| Compound | Space group | System | Method | Computed energy band gap [eV] | measured |
|---|---|---|---|---|---|
| tetragonal Pb₃HfZrO₇ | I4mm | - | PBEsol | 1.8 | - |
| tetragonal LaPd₂Ge₂ | I4/mmm | at 8 GPa | RPBE | 0.0 | LaPd2Ge2 (I4/mmm) at ambient pressure: band gap = 0 eV (a metal, no gap) |
| tetragonal ZrTiO₄ | P4̄m2 | - | r2SCAN | 2.8 | ZrTiO4 (alloy, Pbcn): band gap = 3.65 eV (diffuse reflectance at room temperature) |
| trigonal ScGe₂SbTe₅ | P3m1 | ε_biax = +1.5% in the (0001) plane, all other strains zero | HSE03 | 0.6 | - |
| orthorhombic AlB₃N₄ | Imm2 | - | r2SCAN | 3.0 | - |
| orthorhombic In₂SeS | Pmn2₁ | - | GW (G₀W₀@PBEsol) | 1.1 | - |
| cubic SrTiO3 | Pm-3m | on the lattice of BaTiO3 | GW (G₀W₀@LDA) | 3.1 | unstrained SrTiO3 (perovskite, Pm-3m): band gap = 3.25 eV (ellipsometry) |
| cubic GaP | - | - | PBE0@PBE | 2.9 | band gap = 2.27 eV (zincblende, 300 K) |